Simulation summary

trigonal PtV2Te3 [P3m1] was studied in r2SCAN+rVV10, where its ΔE_f equals -0.52 eV atom⁻¹. monoclinic HfMo2O6 [P21] was studied in r²SCAN, where its magnetic moment equals 0.00 Bohr magnetons per atom. Within r²SCAN, O3-type NaCrS2 [R-3m] is found to have a mean atomic volume of 17.9 Å³/atom. In experiments on it, the volume is 17.67 Å³/atom (4 K, diffraction). rhombohedral Mg4NiMn3O8 [R-3m] was studied in r2SCAN+U, where its E(lowest collinear) − E(spin spiral) equals 2.1 meV per magnetic atom, its spin-spiral period length 2π/q equals 10 Å, its deviation from collinearity of the nearest mutually rotated spins in the spin spiral equals 67 deg and its spin-spiral twist rate q equals 374 ° per nm. Within r²SCAN, Mg5O3 [Immm] is found to have a mean atomic volume of 12.3 Å³/atom. monoclinic scandium orthoborate [P21] was studied in r²SCAN, where its mass per unit volume equals 3.71 g/cm³, its energy relative to competing phases equals 135 meV atom⁻¹ and its cohesive energy equals 6.89 eV atom⁻¹. Experiment gives ScBO3 (calcite type, R-3c) a density of 3.45 g/cm³. Within r2SCAN+U+rVV10, trigonal BiNi2AlO6 [P-3c1] is found to have a magnetic moment of 0.00 Bohr magnetons per atom. Within r²SCAN, tetragonal NiNb2N4 [P4122] is found to have a mass per unit volume of 6.05 g/cm³, an energy relative to competing phases of 98 meV atom⁻¹ and a cohesive energy of 5.96 eV atom⁻¹. Within PBEsol+DMFT at 600 K with a fixed double counting, paramagnetic, hexagonal V4CP2 [P-62m] is found to have a charge gap of the paramagnetic DMFT solution of 0.0 eV, a DFT+DMFT mass enhancement factor of 1.26, a coefficient of the T-linear electronic heat capacity per formula unit in DMFT of 14.6 mJ/(mol K²), a maximum DMFT instantaneous local moment √⟨m_z²⟩ of 1.84 μ_B and a largest dynamically screened local magnetic moment along a single axis in the paramagnetic phase (DMFT) of 0.25 μ_B. orthorhombic Sr2LaCoO5 [Pmma] was studied in HSE, where its magnetic moment equals 0.00 Bohr magnetons per atom. Within r²SCAN, rhombohedral silicon(II) oxide [R-3] is found to have a mass per unit volume of 2.46 g/cm³, an energy relative to competing phases of 177 meV atom⁻¹ and a cohesive energy of 5.84 eV atom⁻¹. Experiment gives SiO (phase not stated) a density of 2.13 g/cm³. Within rev-vdW-DF2, orthorhombic ordered GeSe0.5S0.5 [Pnma] is found to have a mass per unit volume of 4.88 g/cm³ and an energy relative to competing phases of 32 meV atom⁻¹.